Calculated properties

crystal & space group & case & experimental value & theory & remark & result \\
\hline
Zr$_2$PbBaO$_6$ & Amm2 & at 3 GPa & - & DFT (r2SCAN) & - & unit-cell edge length a 8.312 angstrom; b lattice parameter 5.880 angstrom; unit-cell parameter c 5.937 angstrom; calculated density 7.130 g/cm³; average nearest-neighbor distance 2.163 angstrom; relative volume change -1.905 % \\
zinc-blende AlAs & - & +1.5% shear deformation between [001] and [110] & unstrained AlAs (F-43m): electron mass = 0.34 m_e (300 K, density-of-states, per valley) & mBJ & doubtful & electron effective mass m* 0.36 m0 \\
tetragonal RuSrO$_3$ & I4/mcm & - & RuSrO3 (perovskite, Pnma): ordered moment = 1.4 μB (for Ru, neutron diffraction) & RPBE & - & mean density of states in a window of roughly ±0.2 eV centred on E$_F$ 0.415 states/eV per atom; spin polarization ratio near the Fermi energy -38.43 %; highest spin moment of any atom 1.304 μB \\
BiLiO$_3$ & R3c & in the unit cell of LiNbO$_3$ & - & DFT (PBEsol) & - & average nearest-neighbor distance 1.944 angstrom; Bi-site bond length averaged over the 6 nearest neighbours 2.093 angstrom \\
ordered HfNCl$_{0.5}$Br$_{0.5}$ & - & freestanding sheet & - & DFT (PBEsol) & doubtful & ionization energy 6.31 eV \\
In5AlN6 & Cm & - & - & DFT (PBE) & - & formation energy -0.11 eV per atom \\
AlLuGa$_2$O$_6$ & R3 & under uniaxial strain of -1% in the [0001] direction & - & DFT (PBE) & - & mean atomic volume 10.5 Å^3/atom \\
MgS$_2$ & C2/m & - & - & MACE-MPA-0 (machine-learned potential) & - & G$_H$ 21.32 GPa; VRH-averaged elastic modulus E 57.58 GPa; Poisson's ratio ν$_H$ in the Hill approximation 0.350; polycrystalline P-wave velocity 6.244 km/s; polycrystalline transverse sound velocity 2.998 km/s; Debye temperature from elastic constants 365.9 K \\
ThSi2 & Fm-3m & - & - & DFT (r2SCAN) & - & mean density of states in a window of roughly ±0.2 eV centred on E$_F$ 0.704 states/eV per atom; ΔE relative to I41/amd 855.3 meV per atom \\
zinc-blende ZnS & F-43m & - & formation enthalpy = -203 kJ/mol (β) & MACE-MPA-0+D3(BJ) (machine-learned potential) & - & formation energy -0.87 eV per atom \\
Fe$_2$CsSiAs & I4mm & +1.5% (001) biaxial strain, out-of-plane dimension fixed & - & PET-OMat-S (machine-learned potential) & doubtful: it relaxed to a cell whose proportions differ from the given one's by over 8% & energy relative to the unstrained structure 1.409 meV per atom; half-trace of the in-plane stress tensor (compression negative) 0.666 GPa \\
AgScO2 & R3m & on the lattice of AgGaO2 & - & DFT (PBE) & - & average nearest-neighbor distance 2.079 angstrom; Sc-site bond length averaged over the 6 nearest neighbours 2.071 angstrom \\
HfTiS4 & - & sheet, +3% biaxial strain in its plane & - & DFT (PBE) & - & ionization energy 6.36 eV \\
MgLa2Ni2 & P4/mbm & - & - & DFT (PBEsol) & - & mean atomic volume 21.7 Å^3/atom \\
ordered Ta$_{0.5}$Nb$_{0.5}$B & R$\bar{3}$m & - & - & DFT (PBEsol) & - & formation energy -0.64 eV per atom \\
PtH$_4$ & I4$_1$md & under biaxial strain of -1% in the (001) plane & - & DFT (PBEsol) & - & unit-cell edge length a 5.217 angstrom; unit-cell parameter c 5.663 angstrom; calculated density 8.580 g/cm³; average nearest-neighbor distance 1.613 angstrom; shortest bond length from Pt to its first coordination sphere 1.562 angstrom; longest Pt bond length in the first coordination shell 1.839 angstrom \\
KLaTi2O6 & P4/mmm & - & - & DFT (PBE) & - & mean atomic volume 12.2 Å^3/atom \\
fluorite-type NiSi$_2$ & - & under biaxial strain of -2.4% in the (110) plane & - & PET-OMAD-S (machine-learned potential) & - & energy relative to the unstrained structure 11.00 meV per atom; half-trace of the in-plane stress tensor (compression negative) -5.746 GPa \\
CdHg2Zn3S6 & Cm & - & - & PBE+D3 & - & mean atomic volume 22.4 Å^3/atom \\
ordered Cd$_{0.375}$Hg$_{0.375}$Zn$_{0.25}$Se & Cmm2 & under biaxial strain of +0.8% in the (001) plane & - & Stillinger-Weber (force field) & - & mean atomic volume 26.8 Å^3/atom \\
GaSbO$_4$ & P3$_1$21 & - & - & DFT (LDA) & - & formation energy -1.68 eV per atom \\
BAl$_7$N$_8$ & P3m1 & - & - & MS2 & - & calculated energy gap 4.30 eV \\
Ge$_2$SbGaTe$_5$ & P3m1 & - & - & PET-OMat-S (machine-learned potential) & doubtful: it includes the strain energy of another functional's geometry & formation energy -0.12 eV per atom \\
TiO2 & P3221 & - & TiO2 (phase not stated): band gap = 3.0 eV (298 K) & LDA+U & - & calculated energy gap 3.71 eV \\
Sc$_2$O$_3$ & R$\bar{3}$c & - & Sc2O3 (Ia-3): formation enthalpy = -1906.7 kJ/mol (298 K) & DFT (PBE) & doubtful: it includes the strain energy of another functional's geometry & formation energy -3.51 eV per atom \\
ordered Sn$_{0.2}$Si$_{0.8}$C & R3m & under biaxial strain of +3% in the (0001) plane & - & DFT (PBE) & - & mean atomic volume 12.2 Å^3/atom \\
tiemannite (HgSe) & - & under biaxial strain of +2.4% in the (111) plane & unstrained HgSe (F-43m): highest zone-centre phonon = 133 cm⁻¹ (90 K, Raman scattering) & DFT (LDA) & without LO-TO splitting & highest-frequency Γ mode without LO–TO splitting 132 cm^-1 \\
TiHf$_2$CN$_2$ & I4mm & under biaxial strain of -1% in the (001) plane & - & DFT (PBEsol) & - & mean atomic volume 10.9 Å^3/atom \\
ScGa2AlO6 & R3 & - & - & r2SCAN+rVV10 & - & calculated energy gap 4.32 eV \\
Nb$_2$CN & Pmm2 & under biaxial strain of +1% in the (100) plane & - & DFT (r2SCAN) & - & mean atomic volume 11.4 Å^3/atom \\
rock-salt LaP & Fm-3m & - & volume = 27.18 Å³/atom (diffraction) & PW91 & - & mean atomic volume 27.9 Å^3/atom \\
ordered Zr$_{0.5}$Ti$_{0.5}$O$_2$ & P$\bar{4}$m2 & - & - & DFT (LDA) & doubtful & reciprocal of the direction-averaged inverse hole effective mass 1.090 m0 \\